[r2SCAN meta-GGA] Nb2Co3Rh3 (No. 229): theoretical density = 10.37 g/cm^3, energy above the lowest-energy combination of other phases = 45 meV per atom, cohesive energy = 5.70 eV/atom, DOS at the Fermi level = 0.70 per eV per atom
[r2SCAN meta-GGA] Hf7ZrO16 (No. 119): theoretical density = 9.94 g/cm^3, energy above the lowest-energy combination of other phases = 45 meV per atom, cohesive energy = 7.74 eV/atom
[r2SCAN+U] TiO2 (No. 12), (100) surface, on: cation: H2O adsorption energy at a metal or metalloid cation site = -0.79 eV, NH3 adsorption energy at a metal or metalloid cation site = -1.03 eV, ΔΔE_ads(H2O − NH3) at a metal/metalloid ion site = 0.25 eV
[r2SCAN meta-GGA] Ba2Cd3O5 (No. 71) (remark: no self-trapped carrier was found): EST (electron) = 0.00 eV
[HSE06 hybrid DFT] SrBe3O4 (No. 190): computed smallest direct band-gap energy Eg,dir = 5.72 eV
[r2SCAN+rVV10] NaCu2AsSe4 (No. 121): weighted surface energy of the Wulff shape = 0.34 J/m2, flatness of the Wulff polyhedron = 1, elongation of the Wulff shape = 1.02, Wulff shape sphericity Ψ = 0.88, formation energy at a particle size of 5 nm = -0.296 eV/atom
[r2SCAN+D4] Sc2TaS6 (R-3): total magnetic moment per atom = 0.00 μ_B/atom
[a search for surface states (r2SCAN)] chalcopyrite MgGeAs2 (remark: may differ on a face or cut of like energy): computed portion of the bandgap spanned by surface states = 0.33 eV, computed in-gap extent of occupied surface states above the bulk VBM = 0.00 eV, computed extent of unoccupied surface states into the band gap = 0.33 eV
[r2SCAN meta-GGA] K2BiF7 (P21/c): EST (electron) = 1.10 eV, electron polaron level below the CBM = 2.48 eV, electron self-trapping energy at a metal or metalloid site = 1.10 eV
[HSE06 hybrid DFT] GeSe (Cmcm): computed band gap = 0.00 eV [measured: GeSe (Pnma): band gap 1.08 eV (powder, optical reflectance)]
[r2SCAN meta-GGA] Gd2ThSiO4N2 (No. 36), (221) surface (remark: may be polar): surface energy γ = 1.32 J/m2
[the study of a defect (r2SCAN, against HSE06's band edges)] BaSi2O5 (C2/c), interstitial Cl: defect formation energy at mid-gap under the most favorable growth conditions = 1.65 eV, Cl_i formation energy (EF at midgap, elemental Cl reference) = 0.29 eV
[r2SCAN meta-GGA] KLuZrO4 (P-421m): weighted surface energy of the Wulff shape = 0.59 J/m2, fractional area of the dominant set of symmetry-equivalent faces on the Wulff polyhedron = 62 %, flatness of the Wulff polyhedron = 3.29, elongation of the Wulff shape = 1, Wulff shape sphericity Ψ = 0.72, formation energy at a particle size of 5 nm = -3.226 eV/atom
[the study of a defect (r2SCAN, against HSE06's band edges)] Ge7S3 (No. 147), hydrogen in an interstitial position (H_i): defect formation energy at mid-gap under the most favorable growth conditions = 1.28 eV
[DFT (PBEsol)] Cs2CuBi (Cmcm): V/N = 40.3 Å³/atom
[HSE06 hybrid DFT] GaAsO4 (No. 13): computed band gap = 5.33 eV
[r2SCAN+U] Ca7Mn8Si17O48 (No. 1) (remark: the magnetic order is undecided): total magnetic moment per atom = 0.12 μ_B/atom
[r2SCAN meta-GGA] Sr5Ge2 (No. 15), (111) surface: work function φ = 2.60 eV
[G0W0@r2SCAN] CdCl2 (No. 166): bandgap calculated with G0W0 = 5.94 eV [measured: band gap 6.4 eV (single crystal, near-normal-incidence reflectance)]
[r2SCAN meta-GGA] La3Ni4 (No. 148), (3-1-21) surface, NSP calculation: work function φ = 2.33 eV
[r2SCAN meta-GGA] AlSiCN (No. 31): formation energy = -0.91 eV/atom
[rev-vdW-DF2] ScInSe3 (Cmc21): formation energy = -1.06 eV/atom
[r2SCAN+rVV10] Na2VCl6 (R-3): V/N = 23.2 Å³/atom
[r2SCAN meta-GGA] W4B7N7S8 (P-6): formation energy = -1.14 eV/atom